Simulation summary

| formula | space group | system | experiment | functional | remark | result |
|---|---|---|---|---|---|---|
| β-cesium chromium trichloride(010) surface | - | d_slab = 14.2 Å | - | DFT (PBEsol) | not the ground state | average distance from each atom to its closest neighbor 2.583 Å; separation of the film's two opposite outermost atomic planes 13.77 Å; smallest interatomic separation 2.346 Å |
| C11b tungsten disilicide(110) surface | - | d_slab = 4.5 Å | - | DFT (PBEsol) | - | mean density of states in a window of roughly ±0.2 eV centred on E_F 0.711 states/eV per atom |
| sinoite (disilicon dinitride oxide) | - | - | formation enthalpy = -887.5 kJ/mol (sinoite, 298.15 K) | DFT (LDA) | - | formation enthalpy -1.99 eV atom⁻¹ |
| CaZrSi2 | - | film with its surfaces parallel to the (010) planes, ~8 Å thick, indexed on the ordered crystal's axes, outermost Ca replaced by Ba | - | DFT (PBE) | doubtful | DOS(E_F) 0.715 states/eV per atom |
| magnesium silicon nitride(11-20) surface | P3m1, no. 156 | d_slab = 9.3 Å | - | DFT (PBEsol) | - | ionization energy 4.71 eV |
| AlGa2BP4 | P-42m, no. 111 | - | - | SCAN | - | AlGa3P4–AlB3P4 mixing energy (P-43m endmembers as reference) 64.25 meV/atom |
| Sn3GeSi2N8 | Pm | - | - | SevenNet-l3i5 (machine-learned potential) | - | G_VRH 49.12 GPa; Young's modulus (Voigt–Reuss–Hill average) 129.9 GPa |
| D019 WCo3 | P63/mmc | Mo substituting for W, 1 in 6 | - | AM05 | doubtful: the average over energy may be far from the value at the Fermi level itself, and can even change the other way | mean density of states in a window of roughly ±0.4 eV centred on E_F 0.945 states/eV per atom |
| Cd2HgS2Te(11-20) surface | P3m1, no. 156 | d_slab = 4.3 Å | - | DFT (PBEsol) | - | calculated energy band gap 1.84 eV |
| NiAs-type nickel selenide(10-10) surface | - | d_slab = 12.6 Å | - | PET-OMat-S (machine-learned potential) | - | surface energy per unit area 0.45 J/m^2 |
| HfO2 | P42/nmc | - | HfO2 (phase not stated): band gap = 5.6 eV | DFT (PBEsol) | - | calculated energy band gap 4.46 eV |
| tungsten ditelluride | - | ultrathin sheet | - | optB86b-vdW | - | calculated widest band gap in the vicinity of the Fermi level 1.220 eV; calculated HOMO-LUMO energy gap ΔE_HL 1.220 eV |
| WMoO2S2 | P-6m2, no. 187 | substitutional Sb impurity at the Mo site (Sb_Mo), biaxially strained by -1% in the ordered crystal's own (0001) plane, 1 out of 4 | - | PBE+D3(BJ) | - | mean density of states in a window of roughly ±0.4 eV centred on E_F 0.286 states/eV per atom |
| HfZrCN | R3m | (11-20) surface, 6.5 Å film | - | DFT (PBE) | - | mean density of states in a window of roughly ±0.2 eV centred on E_F 0.469 states/eV per atom |
| MgZn3O4 | Imm2, no. 44 | - | - | DFT (PBEsol) | - | formation enthalpy -1.74 eV atom⁻¹ |
| TiVSi4(110) surface | F222, no. 22 | d_slab = 8.1 Å | - | DFT (PBE) | - | mean density of states in a window of roughly ±0.2 eV centred on E_F 0.671 states/eV per atom |
| AuIn4(110) surface | Ccce, no. 68 | d_slab = 8.3 Å | - | DFT (PBEsol) | doubtful | mean density of states in a window of roughly ±0.2 eV centred on E_F 0.413 states/eV per atom |
| erbium tantalate(100) surface | I-4m2, no. 119 | d_slab = 4.0 Å | - | DFT (PBEsol) | - | maximum local spin moment 2.851 Bohr magnetons |
| Al2SeS | - | sheet | - | TPSS | - | calculated widest band gap in the vicinity of the Fermi level 2.183 eV; calculated HOMO-LUMO energy gap ΔE_HL 2.183 eV |
| MgGeN2 | P3m1 | neutral Mg vacancy, 36-atom cell | MgGeN2 (Pna21): band gap = 4.28 eV (film, optical transmittance) | HSE06@PBE | - | calculated widest band gap in the vicinity of the Fermi level 1.185 eV; calculated HOMO-LUMO energy gap ΔE_HL 1.185 eV; total spin moment per cell 2 Bohr magnetons; maximum local spin moment 0.205 Bohr magnetons |
| sulvanite-type copper tantalum selenide | - | - | a = 5.664 Å (powder) | DFT (r2SCAN) | - | a 5.669 Å |
| Pt2Ni(0001) surface | P-3m1, no. 164 | d_slab = 12.9 Å | - | DFT (PBEsol) | - | total magnetic moment per atom 0.52 Bohr magnetons per atom |
| hafnium ditelluride | P-3m1, no. 164 | - | - | PBE+D3(BJ) | - | mean density of states in a window of roughly ±0.2 eV centred on E_F 0.296 states/eV per atom; mean Fermi speed 5.087 10⁵ m/s |
| GeSi2 | C2/m | under -3% of biaxial strain in the (001) plane ({311} on the underlying cubic axes) | - | PBE+D3(BJ) | - | calculated HOMO-LUMO energy gap ΔE_HL 0.170 eV |